First-principles data

Task: estimate the r²SCAN+rVV10 result for LaY2Se4 (lanthanum yttrium selenide) (Cmcm, no. 63).
Answer: atomic volume 26.9 Å^3/atom

Q: What does r²SCAN+rVV10 give for C5H12ClN (P2_1/c, no. 14)?
A: The atomic volume is 8.7 Å^3/atom.
Experimentally, C5H12ClN (P21/c) has a volume of 9.64 Å³/atom (291 K, diffraction).

Task: estimate the r²SCAN result for the Ba-Sr-Ca-Rh compound BaSrCa2Rh (P4/mmm, no. 123).
Answer: atomic volume 39.2 Å^3/atom

Task: estimate the r²SCAN+U result for EuNi2V2O8 (europium nickel vanadium oxide) (R-3, no. 148).
Answer: atomic volume 11.7 Å^3/atom

Q: What does r²SCAN+rVV10 give for C5H8N4O6 (P-1)?
A: The atomic volume is 8.9 Å^3/atom.
In the lab, it shows a volume of 9.57 Å³/atom (150 K, diffraction).

Q: What does r²SCAN give for TiBa5N4F2 (Amm2, no. 38)?
A: The atomic volume is 21.1 Å^3/atom.

Task: estimate the r²SCAN result for the Ni-Pd-Pt compound Ni9Pd2Pt (P4/mmm, no. 123).
Answer: atomic volume 11.8 Å^3/atom

Task: estimate the r²SCAN result for vanadium digermanide (Fddd, no. 70).
Answer: atomic volume 15.7 Å^3/atom

Task: estimate the r²SCAN+rVV10 result for Y6IrTe2 (P-62m).
Answer: atomic volume 26.7 Å^3/atom

Task: estimate the r²SCAN+rVV10 result for RbC6HO4Cl2·2H2O (P21/c).
Answer: atomic volume 11.8 Å^3/atom
In experiments on it, the volume is 12.49 Å³/atom (293 K, diffraction).

Task: estimate the r²SCAN result for Pd3In2Sb2 (palladium indium antimonide) (P2_1/c, no. 14).
Answer: atomic volume 21.9 Å^3/atom

Task: estimate the r²SCAN+rVV10 result for RbV2PS10 (Pc).
Answer: atomic volume 22.4 Å^3/atom

Q: What does r²SCAN+rVV10 give for beta-copper(II) selenide?
A: The atomic volume is 19.6 Å^3/atom.
As measured, CuSe (P63/mmc) has a volume of 19.31 Å³/atom (diffraction).

Q: What does r²SCAN give for the Y-Ru-In compound Y2RuIn8 (P4/mmm, no. 123)?
A: The atomic volume is 23.5 Å^3/atom.

Q: What does r²SCAN+rVV10 give for Ta4Ni3S16 (tantalum nickel sulfide) (C2/m, no. 12)?
A: The atomic volume is 18.7 Å^3/atom.

Task: estimate the r²SCAN result for Ti3Zn3N (Fd-3m).
Answer: atomic volume 13.2 Å^3/atom

Q: What does r²SCAN give for the K-Ga-Sn compound K5GaSn2 (P2_1/m, no. 11)?
A: The atomic volume is 42.4 Å^3/atom.

Q: What does r²SCAN give for TaVIr2Si2 (tantalum vanadium iridium silicide) (Pm, no. 6)?
A: The atomic volume is 16.4 Å^3/atom.

Task: estimate the r²SCAN result for the Sc-Ir-Ga-Al compound ScIrGaAl4 (P4/mmm, no. 123).
Answer: atomic volume 16.9 Å^3/atom

Q: What does r²SCAN give for Y3CuN (yttrium copper nitride) (Cmcm, no. 63)?
A: The atomic volume is 20.8 Å^3/atom.

Q: What does r²SCAN give for TiTl2Br2F4 (I4/mmm, no. 139)?
A: The atomic volume is 22.3 Å^3/atom.

Task: estimate the r²SCAN result for Ti4BBi2 (I4/mcm, no. 140).
Answer: atomic volume 18.5 Å^3/atom

Task: estimate the r²SCAN+U result for FeAl2P3O12 (P1, no. 1).
Answer: atomic volume 14.9 Å^3/atom

Q: What does r²SCAN give for K4HfSb2F14 (P-1)?
A: The atomic volume is 16.3 Å^3/atom.